Pb4SnSe5 (space group C2/m), (110) surface, 8.1 Å film by HSE06 => theoretical smallest direct gap 1.532 eV
VTaC₂, slab cut parallel to the (100) plane, approx. thickness 13 Å, W instead of the outermost V by TM => vacuum work function 3.99 eV
hexagonal WAl₅ (space group P6₃22, no. 182), Hf-for-W substitution, substitution level 1/6 by LAK => near-Fermi-level density of states (DOS, window half-width ≈ 0.4 eV) 0.218 states/eV per atom
monoclinic ZrSeTe (space group P2₁/m, no. 11), Br-for-Te substitution, with 6.25% bromine by rVV10 => near-Fermi-level density of states (DOS, window half-width ≈ 0.4 eV) 0.304 states/eV per atom
orthogersdorffite (nickel sulfarsenide), (010) surface, 5.6-Å-thick slab by BEEF-vdW => near-Fermi-level density of states (DOS, window half-width ≈ 0.2 eV) 0.898 states/eV per atom
CoAl2S4 (space group I41/amd), Ge substituting for Al, 1 in 8 by PBEsol+DMFT (remark: not the ground state) => largest long-lived d-shell local moment in the paramagnetic state 2.794 μB, largest instantaneous d-shell magnetic moment 2.841 μB
orthorhombic Ti₃CN₂ (space group Cmcm, no. 63), (010) surface, 12.7-Å-thick slab by N12 => vacuum work function 3.15 eV
fct iron platinum by MS1 => near-Fermi-level density of states (DOS, window half-width ≈ 0.4 eV) 0.632 states/eV per atom, spin polarisation near the Fermi level -46.34 %, largest atomic spin magnetic moment 3.182 μB; vs experiment: ordered moment = 2.8 μB (for Fe, by neutron diffraction, on a bulk sample)
tetragonal NiHfP₂ (space group P4/nmm, no. 129), neutral interstitial C, 32-atom simulation cell, with respect to the elemental phases by HSE06 (remark: doubtful: it includes the strain energy of another functional's geometry) => formation enthalpy 3.55 eV
TiNbW2N4 (space group Amm2), neutral N interstitial, 24-atom cell by r2SCAN => near-Fermi-level density of states (DOS, window half-width ≈ 0.4 eV) 0.220 states/eV per atom
KGdS2 (space group R-3m), (11-20) surface, 4.0 Å film by PBEsol => nearest-neighbor distance averaged over all atoms 2.717 Å, z_max − z_min of the slab's atomic positions 2.261 Å, closest atom–atom distance 2.578 Å
antifluorite magnesium germanide, (110) surface, 6.7-Å-thick slab by rSCAN (remark: doubtful: the gap is so narrow that the bands may be crossed or inverted) => theoretical smallest direct gap 0.036 eV; vs experiment: bulk Mg2Ge (Fm-3m): smallest direct gap = 1.64 eV